ZnLa3O [Pm-3m]
functional: SevenNet-l3i5 (machine-learned potential)
remark: without LO-TO splitting
top optical phonon: 287 cm⁻¹

CaLaSi2 [Pmc21]
functional: GGA-PBEsol
lowest optical phonon at the zone centre (negative if imaginary): 86.92 cm⁻¹
electron-phonon coupling constant λ: 0.549
electrons' mean free path at 300 K: 2.675 nm

SrCaNBr [P63mc], on the lattice of SrCaNI
functional: r2SCAN+D4
remark: without LO-TO splitting
top optical phonon: 438 cm⁻¹

CaZnOTe [P63mc]
functional: r²SCAN
hole mass (harmonic mean over directions): 0.330 m_e

Pt3TeSSe4 [P3m1], +2% biaxial strain in the (0001) plane, other dimensions held
functional: r2SCAN+rVV10
density of states within about 0.2 eV of the Fermi level: 0.237 states/eV per atom

Au5Sn [R32], at 15 GPa
functional: r²SCAN
lattice constant a: 4.978 Å
lattice constant c: 14.12 Å
density: 18.15 g/cm³
mean distance to the nearest neighbour: 2.857 Å
shortest distance from Au to its first shell of neighbours: 2.849 Å
longest distance from Au to its first shell of neighbours: 2.895 Å
measured: Au5Sn (ζ', R32) at ambient pressure: density 16.3 g/cm³; Au5Sn (R32) at ambient pressure: a = 5.092, c = 14.333 Å (diffraction)

Ba2YZrO6 [C2/m], +1.2% biaxial strain in the (001) plane
functional: MACE-MPA-0 (machine-learned potential)
energy relative to the unstrained cell: 2.280 meV/atom
mean in-plane stress, positive in tension: 1.847 GPa

Ag3SbSe3 [R3c]
functional: GGA-PBEsol
volume: 23 Å³ per atom

Ti3Pt2PdGa2Al [Amm2]
functional: r²SCAN
remark: doubtful: the average over energy may be far from the value at the Fermi level itself, and can even change the other way
density of states within about 0.2 eV of the Fermi level: 0.564 states/eV per atom

CoNiCuIn [Pmmm]
functional: vdW-DF2
density of states within about 0.4 eV of the Fermi level: 0.965 states/eV per atom
spin polarisation near the Fermi level: -49.79 %
largest spin moment on one atom: 1.277 μB

La2Ni3Ge [P-6m2], +0.5% biaxial strain in the (0001) plane
functional: DFT-LDA
volume: 19 Å³ per atom

Ni2CuAl [I4/mmm]
functional: PET-OMat-S (machine-learned potential)
bulk modulus: 167 GPa

InGa5P5Sb [P3m1]
functional: GFN1-xTB (tight binding)
elastic constant C44: 26.03 GPa
Poisson's ratio (Hill average): 0.299
Vickers hardness (empirical estimate): 4.842 GPa
longitudinal speed of sound in a polycrystal: 5.091 km/s
transverse speed of sound in a polycrystal: 2.728 km/s
elastic Debye temperature: 315.5 K

Ni5Pd3Ag2 [C2]
functional: GAM
density of states within about 0.4 eV of the Fermi level: 1.493 states/eV per atom
spin polarisation near the Fermi level: -76.81 %
largest spin moment on one atom: 0.847 μB
energy of mixing from Pd4Ag and Ni4Ag in the Immm structure: 50.83 meV/atom

Ba2ZrTiN4 [P4mm], +2.4% biaxial strain in the (001) plane
functional: MACE-MPA-0 (machine-learned potential)
energy relative to the unstrained cell: 12.51 meV/atom
mean in-plane stress, positive in tension: 4.654 GPa

Na3TaO4 [C2/m]
functional: BLYP
remark: doubtful
hole mass (harmonic mean over directions): 1.611 m_e

BeHgSn2As4 [I-4]
functional: GGA-PBEsol
energy of formation: -0.1 eV per atom

L12 Ni3Sn [Pm-3m], -1.5% biaxial strain in the (001) plane
functional: OFR2
computed band gap: 0.0 eV
measured: unstrained Ni3Sn (P63/mmc): band gap 0 eV (a metal, no gap)

CaWO4 [P2/c]
functional: AM05
computed band gap: 3.3 eV

Cd2SnO4 [Pbam], +1.5% uniaxial strain along [001]
functional: r²SCAN
lattice constant a: 5.577 Å
lattice constant b: 9.860 Å
lattice constant c: 3.248 Å
density: 7.578 g/cm³
mean distance to the nearest neighbour: 2.130 Å
shortest distance from O to its first shell of neighbours: 2.045 Å
measured: Cd2SnO4 (Pbam): a = 5.546, b = 9.888, c = 3.193 Å (diffraction, on the paper's own axes)

Ba3Ca2Bi2O2 [P-4m2]
functional: vdW-DF3-opt2
hole mass (harmonic mean over directions): 0.163 m_e

Ba2As [I4/mmm], +1.5% biaxial strain in the (100) plane
functional: HSE03
volume: 39 Å³ per atom
measured: unstrained Ba2As (I4/mmm): volume 38.07 Å³/atom (diffraction)

Sb3Se2 [R-3m], -1.2% biaxial strain in the (0001) plane
functional: HSE
volume: 28 Å³ per atom

HfTa2Zr3N6 [P-6m2]
functional: GGA-PBEsol
resistivity at 300 K: 35 μΩ cm

PrSF [P4/nmm]
functional: SevenNet-l3i5 (machine-learned potential)
remark: without LO-TO splitting
top optical phonon: 332 cm⁻¹

WNi2 [Immm]
functional: GGA-PBEsol
transverse speed of sound in a polycrystal: 2.882 km/s
elastic Debye temperature: 419.6 K

Pt4Pd3Si [I4/mmm]
functional: HSE
lowest optical phonon at the zone centre (negative if imaginary): 70.66 cm⁻¹

In4AlP4As [I-4m2]
functional: r²SCAN
energy of formation: -0.4 eV per atom

BaSi2 [P6/mmm], -0.5% uniaxial strain along [11-20]
functional: HSE
lowest optical phonon at the zone centre (negative if imaginary): -117.5 cm⁻¹

1T-TiTe2 [P-3m1], +1.5% uniaxial strain along [1-100]
functional: rev-vdW-DF2
volume: 27 Å³ per atom
measured: unstrained TiTe2 (P-3m1): volume 26.76 Å³/atom (diffraction)

Zn2Ge2P3Sb [C2], -2.4% uniaxial strain along [010]
functional: PET-MAD-S 1.6 (machine-learned potential)
remark: without LO-TO splitting
top optical phonon: 360 cm⁻¹

Ti2MoRu [P4/mmm]
functional: HSE
remark: without LO-TO splitting
top optical phonon: 342 cm⁻¹